First-principles data

TASK run on chalcopyrite magnesium silicon arsenide finished: calculated band gap = 2.1 eV; vs experiment: band gap 1.83 eV
r²SCAN run on hexagonal Ba3SrTa2O9 in P6_3/m finished: calculated band gap = 4.7 eV
DD-RSH-CAM run on orthorhombic aluminum tetraoxycarbide in Cmc2_1 finished: calculated band gap = 6.7 eV
HSE run on trigonal CsK2Ho(PO4)2 in P-3m1 (remark: 4f levels left out) finished: calculated band gap = 6.8 eV
rev-vdW-DF2 run on hexagonal Nb3AlC2 in P6_3/mmc finished: calculated band gap = 0.0 eV
evGW0 run on monoclinic CsSb2F7 in C2/c finished: calculated band gap = 7.9 eV
HSE run on CuMgInTe3 in C2221 finished: calculated band gap = 1.5 eV
r²SCAN run on tetragonal MgRu4Si3 in P4/mmm finished: calculated band gap = 0.0 eV
HSE run on Sr2Cu2HfSe5 in C2/m finished: calculated band gap = 0.8 eV
HSE run on Cu3PS4 in Pmn21 finished: calculated band gap = 2.2 eV
HSE run on cubic MgZn3S4 in P-43m finished: calculated band gap = 3.6 eV; vs experiment: Zn0.75Mg0.25S (alloy, P63mc): band gap 3.95 eV (film, 300 K, optical transmission)
G0W0 with spin-orbit coupling run on monoclinic Mg3Se2S in Cc finished: calculated band gap = 4.8 eV
r²SCAN run on orthorhombic Au8GeS6 in Pna2_1 finished: calculated band gap = 1.2 eV
HSE run on monoclinic Na2PO3 in C2/m finished: calculated band gap = 5.9 eV
HSE run on hexagonal Ca5V3O13 in P6_3/m finished: calculated band gap = 3.4 eV
HSE run on tetragonal Ba2S3 in I4_1md finished: calculated band gap = 2.6 eV